According to r2SCANh, chalcopyrite AgGaSe2 (I-42d) has a volume of 24.8 Å3/atom. As measured, AgGaSe2 (I-42d) has a volume of 24.26 Å³/atom (diffraction).
According to revPBE, thorium monosilicide (Pnma) has a ΔEf of -0.69 eV/atom. When ThSi (Pnma) is measured, the formation enthalpy is -128 kJ/mol, or -0.6633 eV/atom (orthorhombic, 298 K).
At the revTPSS level, ErAu (Pm-3m) shows a volume of 21.8 Å3/atom. In experiments on ErAu (Pm-3m), the volume is 22.08 Å³/atom (diffraction).
According to r2SCAN0, aluminium antimonide (cell and ions relaxed in r2SCAN+rVV10) has a computed direct gap Eg^dir of 3.23 eV. Experimentally, it has a smallest direct gap of 2.22 eV (zincblende).
At the rVV10 level, barium manganese trioxide (P6_3mc) shows a computed energy gap of 1.81 eV.
According to r2SCAN+D3, beta-tungsten oxide (O29W10) has a volume of 13.8 Å3/atom. Experiment gives it a volume of 13.67 Å³/atom (diffraction).
At the PBE0 level, cobalt titanium trioxide (R-3) (DFT+U geometry obtained with the r2SCAN functional) shows a computed direct gap Eg^dir of 4.47 eV.
According to vdW-DF3-opt2, tetratitanium heptaoxide (P-1) has a ΔEf of -3.21 eV/atom. When Ti4O7 (P-1) is measured, the formation enthalpy is -3389.6 kJ/mol (298 K).